[DFT (LDA)] bcc Fe [Im-3m], +3% biaxial strain in the (110) plane: volume = 10.9 Å³ per atom [measured: unstrained Fe (Im-3m): volume 11.76 Å³/atom (298 K, diffraction)]
[r2SCAN+D3(BJ)] Ir1 Na1 S2 [P-3m1]: volume = 17.6 Å³ per atom
[rev-vdW-DF2] HgBrI [Cmc21], at 4 GPa: volume = 29.1 Å³ per atom
[MACE-MPA-0 (machine-learned potential)] Eu3 Se1 Sn1 Te3 [R3m]: volume = 33.4 Å³ per atom
[DFT-PBEsol] Hf2ZrGeO8 [Pm]: volume = 19.2 Å³ per atom
[PET-MAD-S 1.6 (machine-learned potential)] Hg2BeSeTe2 [P3m1]: volume = 29.3 Å³ per atom
[DFT (LDA)] Sc6GeTe4S [C2/m]: volume = 22.0 Å³ per atom
[GFN1-xTB (tight binding)] Al3P2As [P3m1], at 2 GPa: volume = 20.9 Å³ per atom